Simulation summary

| Crystal | Symmetry | Case | Method | Remark | Result | experiment |
|---|---|---|---|---|---|---|
| ordered In0.5Ga1.5O3 | Cm | - | r2SCANh, of the electrons alone, at long wavelengths | - | linear birefringence 0.044; refractive index 1.916 | - |
| CuGaSeS | I212121 | - | HSE06 hybrid DFT | - | calculated smallest direct gap 1.74 eV | CuGaSeS (I-42d): band gap = 2.08 eV (experimental value quoted from Samanta) |
| Sr2V3O9 | Cc | - | r2SCAN meta-GGA | - | bulk modulus B 90 GPa | - |
| RbAsF6 (rubidium hexafluoroarsenate) | R-3 | - | r2SCAN+rVV10 | - | bulk modulus B 23 GPa | - |
| α-copper(II) orthovanadate | - | - | Boltzmann equation in r2SCAN+U | - | coherence fraction κC/κL at room temperature (r2SCAN+U, BTE) 16.00 %; average frequency-normalised phonon broadening at room temperature from r2SCAN+U Boltzmann transport calculations 4.10 % | - |
| Cu2GaBSe4 | I-4 | - | HSE06 hybrid DFT | - | calculated energy band gap 2.11 eV | - |
| InAsSe | C2/m | - | r2SCAN+rVV10 | - | formation energy per atom -0.35 eV atom⁻¹ | - |
| B2 ScAl | - | - | r2SCAN meta-GGA | - | cell volume per atom 19.1 Å^3/atom | - |
| Nd3Rh3Si(010) surface | Cmcm | - | r2SCAN meta-GGA | - | surface formation energy 1.06 J m-2 | - |
| Li6Mg3Tl | P21/m | - | r2SCAN, from the Fermi surface | - | ⟨ħω_p⟩ 5.19 eV | - |
| LuZnGaO4 | R3m | - | HSE06 with spin-orbit coupling where it matters, over all directions | - | electron effective mass 0.35 m₀ | - |
| zircon-type lanthanum vanadate | - | - | r2SCAN meta-GGA | - | frequency of the highest optical mode at q = 0 neglecting LO–TO splitting 884 cm-1; dominant Raman peak position (120–400 cm⁻¹ window) 375 cm-1; absolute Raman efficiency of the dominant line in the 120–400 cm⁻¹ window 286.4 10⁻⁹ per cm and steradian; area of the most intense Raman band in the 120–400 cm⁻¹ range as a percentage of the full-spectrum area 26 %; differential Raman cross-section per unit volume summed over all non-LO lines between 120 and 400 cm⁻¹ 548.8 10⁻⁹ per cm and steradian | LaVO4 (monazite, P21/c): highest zone-centre phonon = 881 cm⁻¹ (infrared) |
| ordered MoSe0.5S1.5 | P21/m | - | r2SCAN+rVV10 | - | cell volume per atom 18.8 Å^3/atom | - |
| Cd3Te2S | Cc | - | r2SCAN meta-GGA | - | formation energy per atom -0.63 eV atom⁻¹ | - |
| Gd3CuO6 | P-1 | gap: HSE06, wavelength: 589, thickness: 30 | r2SCAN+U with independent particles and HSE06's gap, where absorption reaches 1 per μm | by direct transitions alone, 0.36 eV above the indirect gap | optical absorption edge taken at α = 1 μm⁻¹ 2.48 eV | - |
| Sr2MnSbO6 | I4/m | - | HSE06 hybrid DFT | - | highest zone-centre vibrational wavenumber from HSE06, excluding the LO shift 787 cm-1; IR intensity of the strongest mode (HSE06) 2903 km/mol per formula unit; total IR intensity per unit volume (HSE06) 70.80 km/mol per Å³; relative contribution of the most intense peak to the total infrared intensity at the HSE06 level 33 % | - |